Computed values

LDA run on Y2In3Ga3N8 in P3m1 finished: hole effective mass (harmonic mean over directions) = 0.349 m₀
PET-OMAD-S (machine-learned potential) run on β-cristobalite SiO₂ in I4̄2d finished: bulk modulus B_0 = 22 GPa [experimental value: SiO2 (rutile type, P42/mnm): bulk modulus 313 GPa (single crystal, single-crystal XRD compression)]
PBEsol run on Na₂Ga₂OSe₃ in C2, under uniaxial strain of -1% in the [010] direction finished: ΔE vs. the undeformed cell = 0.283 meV/atom, applied uniaxial stress (σ > 0 for tension) = -0.401 GPa
PBEsol+DMFT run on Ba₆CoNi₂Ge₃ in Cm finished: largest local d moment surviving at long times in the paramagnet = 0.552 μB, largest instantaneous d-electron local moment = 1.422 μB, mass enhancement factor = 1.297